Simulation summary

Within PET-OMat-S (machine-learned potential), ordered Ti0.5Zr0.5S2 (P-3m1) (remark: doubtful: it includes the strain energy of another functional's geometry) is found to have an E_f of -1.37 eV/atom.
Within optB88-vdW, Zn2CdS2Se (I-4m2) (+2% uniaxial deformation along [100], cell otherwise fixed) is found to have an E_strain of 2.829 meV per atom and a uniaxial stress (+ tensile, − compressive) of 1.895 GPa.
Sr3V2O8 (R-3m) (+2.4% uniaxial strain along [0001]) was studied in DFT (PBEsol), where its me* equals 2.02 m0.
Within DFT (PBEsol), Ni5Y (P6/mmm) is found to have a V/N of 13.0 Å³/atom. When it is measured, the volume is 13.65 Å³/atom (diffraction).
ReMgSr2O6 (Fm-3m) (at a pressure of 20 GPa) was studied in WC (remark: doubtful), where its maximum site-projected spin moment equals 0.000 μ_B.
ordered Ti0.5Zr0.5O2 (Cmmm) (with the lattice vectors of TiGeO4) was studied in DFT (PBE), where its calculated smallest direct gap equals 2.592 eV. Experimentally, unstrained Ti0.5Zr0.5O2 (alloy, Pbcn) has a band gap of 3.65 eV (diffuse reflectance at room temperature).
rutile titanium dioxide (+1.5% shear, axes [100] and [001]) was studied in rigid-ion Morse (force field), where its E_strain equals 0.992 meV per atom and its σ_shear equals 2.022 GPa.
KLiTa2O6 (R32) (at 4.5 GPa) was studied in DFT (PBEsol), where its V/N equals 11.6 Å³/atom.